DFT results

Task: estimate the r2SCAN+rVV10 result for triclinic C2 Hf1 N5 Sc1 (space group P-1).
Answer: formation enthalpy -1.01 eV/atom

Task: estimate the r2SCAN result for monoclinic Ba3 Fe1 N5 W1 (space group P21).
Answer: density ρ 6.39 g/cm3, energy above the convex hull of competing phases 18 meV/atom and cohesive energy 5.19 eV/atom

Q: What does r2SCAN give for cubic Pd1 Pt7 (space group Fm-3m)?
A: The modulus of rigidity (G) is 59 GPa and the Young modulus is 164 GPa.

Q: What does r2SCAN give for tetragonal Cu2 V1 Zn1 (space group I4/mmm)?
A: The formation enthalpy is -0.05 eV/atom.

Task: estimate the r2SCAN result for monoclinic Ca1 Mo1 Sr1 Te4 (space group P2/m).
Answer: density ρ 5.36 g/cm3, energy above the convex hull of competing phases 54 meV/atom, cohesive energy 3.86 eV/atom and density of states at the Fermi level 0.10 per eV per atom

Q: What does r2SCAN give for ScRh3O6 (space group Pc)?
A: The formation enthalpy is -1.62 eV/atom.

Task: estimate the r2SCAN result for cubic Nb1 Tc1 Ti2(331) (space group Fm-3m).
Answer: electron work function 3.87 eV

Task: estimate the r2SCAN+rVV10 result for tetragonal Bi2 Cl1 In1 O2 S1 Se1 (space group I4mm).
Answer: calculated band-gap energy 0.74 eV

Task: estimate the r2SCAN result for rhombohedral Ba1 C1 Ni1 (space group R-3m).
Answer: formation enthalpy -0.06 eV/atom

Task: estimate the r2SCAN result for orthorhombic Co1 Cr2 Sc1 (space group Pmma) (non-spin-polarized).
Answer: formation enthalpy 0.09 eV/atom

Task: estimate the HSE06 result for rhombohedral O3 Pb1 Ti1 (space group R-3).
Answer: calculated band-gap energy 2.98 eV

Q: What does r2SCAN+rVV10 give for hexagonal Hf2 O3 Ti1 (space group P-62m)?
A: The magnetic moment per atom is 0.00 μB/atom.

Q: What does r2SCAN give for the (110) surface of NaCaBi (space group P4/nmm)?
A: The γ_surf is 0.43 J/m².

Q: What does r2SCAN+rVV10 give for monoclinic ordered NiTe0.5S0.5 (space group C2/m)?
A: The formation enthalpy is -0.37 eV/atom.

Q: What does PBEsol give for tetragonal Co4 Mg1 Ni1 Si2 (space group P4/mmm) (remark: the magnetic order is undecided)?
A: The magnetic moment per atom is 0.00 μB/atom.

Q: What does r2SCAN+rVV10 give for triclinic O5 Ru1 W1 (space group P-1)?
A: The maximum local magnetic moment is 1.03 Bohr magnetons, the saturation magnetisation μ_0M_s is 0.07 T and the spin polarization ratio at the Fermi energy (absolute value) is 30 %.

Task: estimate the r2SCAN+U result for hexagonal Al2 Fe1 In2 N1 O6 (space group P63mc).
Answer: modulus of rigidity (G) 86 GPa and Young modulus 225 GPa

Task: estimate the r2SCAN result for rhombohedral As1 Ba2 (space group R-3m) (remark: the magnetic order is undecided).
Answer: maximum local magnetic moment 0.05 Bohr magnetons, saturation magnetisation μ_0M_s 0.07 T and spin polarization ratio at the Fermi energy (absolute value) 38 %

Task: estimate the r2SCAN result for NiW2O6 (space group P21/c).
Answer: formation enthalpy -2.02 eV/atom

Task: estimate the r2SCAN+rVV10 result for orthorhombic Mo2 P2 Sb3 (space group Imm2).
Answer: density ρ 6.98 g/cm3, energy above the convex hull of competing phases 134 meV/atom, cohesive energy 4.21 eV/atom and density of states at the Fermi level 0.55 per eV per atom

Task: estimate the r2SCAN result for orthorhombic H4 Mg2 Rh1 (space group Immm).
Answer: magnetic moment per atom 0.00 μB/atom

Q: What does r2SCAN give for tetragonal Si3 Ti5 (space group I4/mcm)?
A: The modulus of rigidity (G) is 81.7 GPa and the Young modulus is 207 GPa.
In the lab, Si3 Ti5 (P63/mcm) shows a shear modulus of 96 GPa (single crystal, Hill average of elastic constants measured by resonance) and a Young's modulus of 235 GPa (polycrystal, nanoindentation at 50 mN).

Q: What does r2SCAN give for orthorhombic Cu4 Ru2 Si1 (space group Cmc21) (remark: the magnetic order is undecided)?
A: The maximum local magnetic moment is 0.80 Bohr magnetons, the saturation magnetisation μ_0M_s is 0.00 T, the spin polarization ratio at the Fermi energy (absolute value) is 0.00 % and the energy advantage of parallel spin alignment over the best alternative arrangement is -3 meV per magnetic atom.

Q: What does the RPA on the volume (on r2SCAN's orbitals) give for orthorhombic Li5 Mg1 Sb1 Te2 (space group Imm2)?
A: The equilibrium volume V0 within the random phase approximation (RPA) is 23.15 Å3/atom.